Calculated properties

Task: estimate the vdW-DF2 result for a (001)-oriented surface of ScTiNi (Pnma) (11.0 Å film).
Answer: work function 3.40 eV

Task: estimate the r²SCAN result for the (110) surface of Ru2CoCuAl2 (P4/mmm) (8.2 Å film).
Answer: work function 4.81 eV

Task: estimate the PBEsol result for a (101) film of BaRu2As2 (about 8 Å thick (on the ordered crystal's own axes), with Sb for the outermost As).
Answer: work function 4.42 eV

Q: What does GAM give for a (001)-oriented surface of NiAu2Sn4 (C2/m) (11.5 Å film)?
A: The work function is 4.28 eV.

Q: What does PBEsol give for the (110) surface of Rh4PtAl5 (P4/mmm) (6.2 Å film)?
A: The work function is 4.88 eV.

Task: estimate the LDA result for a (110)-oriented surface of Y2RuCo (Fm-3m) (14.1 Å film).
Answer: work function 3.81 eV

Task: estimate the PBEsol result for a (100)-oriented surface of Sr3Al2SnGe (Imm2) (8.7 Å film).
Answer: work function 3.35 eV

Task: estimate the r²SCAN result for a (110)-oriented surface of PtAu3 (P4/mmm) (4.1 Å film).
Answer: work function 5.55 eV

Task: estimate the r2SCAN+D3(BJ) result for the (101) surface of Ir5ZnAl4 (P4/mmm) (11.7 Å film).
Answer: work function 4.00 eV

Q: What does HSE06 give for the (110) surface of TiTaWAl (P4mm) (4.6 Å film) (remark: doubtful)?
A: The work function is 4.94 eV.

Q: What does r2SCAN+rVV10 give for a (001)-oriented surface of Ca2RuSi2 (C2/m) (8.8 Å film)?
A: The work function is 3.07 eV.

Q: What does vdW-DF3-opt2 give for a (11-20)-oriented surface of Ba2PtCu (R3m) (8.9 Å film)?
A: The work function is 2.86 eV.

Task: estimate the HSE06 result for a (100)-oriented surface of FeNi4Al (C2/m) (3.8 Å film) (remark: doubtful).
Answer: work function 3.85 eV

Task: estimate the vdW-DF2 result for the (100) surface of RhCo2Ni (I4/mmm) (7.1 Å film).
Answer: work function 5.12 eV

Q: What does AM05 give for a (001) film of Ti5MoMn6 (about 12 Å thick ({110} on the underlying cubic axes))?
A: The work function is 4.14 eV.

Task: estimate the r2SCAN+SOC result for a (010)-oriented surface of LaYIrGa (Amm2) (10.4 Å film).
Answer: work function 2.95 eV

Task: estimate the r²SCAN result for a (100)-oriented surface of Ca2Pd2Ag (Immm) (4.5 Å film) (remark: doubtful).
Answer: work function 3.33 eV

Task: estimate the v2-sregTM result for a (11-20) film of Ti2O3 (about 8 Å thick, with Se for the outermost O).
Answer: work function 4.73 eV

Measurements on Pt (Fm-3m) find a work function of 5.4 eV ((110) face).
Q: What does LDA give for a (110)-oriented surface of Pt (I4/mmm) (16.6 Å film)?
A: The work function is 5.96 eV.

Q: What does HSE12s give for a sheet of Ga2S2Te (remark: doubtful)?
A: The work function is 5.48 eV.

Task: estimate the LDA result for the (101) surface of Ca5Au4In (P4/mmm) (10.5 Å film).
Answer: work function 3.61 eV

Task: estimate the r²SCAN result for the (10-10) surface of CsSnBi (P63mc) (7.9 Å film).
Answer: work function 3.19 eV

Q: What does r²SCAN give for a (110)-oriented surface of Ti2ZnAl (P4/mmm) (5.9 Å film)?
A: The work function is 3.89 eV.

Q: What does r2SCAN+rVV10 give for the (010) surface of ScHf2NiCu2Al3 (Amm2) (11.1 Å film)?
A: The work function is 3.66 eV.

Task: estimate the HSE06 result for the (100) surface of Ti3MoN2 (C2/m) (4.2 Å film).
Answer: work function 3.05 eV

Q: What does PBEsol give for a (010)-oriented surface of CaTi2N3 (Immm) (6.2 Å film)?
A: The work function is 2.81 eV.

Task: estimate the HSE06 result for a (100)-oriented surface of Nb3W3Mo2 (Immm) (9.0 Å film).
Answer: work function 4.62 eV

Q: What does HSE06 give for the (10-10) surface of Ti6BP2 (P-62m) (16.9 Å film)?
A: The work function is 3.68 eV.

Q: What does r²SCAN give for a (10-10) film of Au5Ag (about 9 Å thick ({11-20} on the underlying hexagonal axes), with Cu for the outermost Au)?
A: The work function is 4.41 eV.

Q: What does PBEsol give for the (010) surface of In5Se (Cm) (3.8 Å film) (remark: doubtful: the cells may differ in a second way, such as a distortion that only some of them made, so their differences needn't come from the stated change)?
A: The work function is 4.23 eV.

Q: What does PBEsol give for a (10-10)-oriented surface of Pd2AgSn2 (P-3m1) (11.8 Å film)?
A: The work function is 4.60 eV.

Q: What does PBEsol give for a (101)-oriented surface of tetra-auricupride (AuCu) (6.6 Å film)?
A: The work function is 5.07 eV.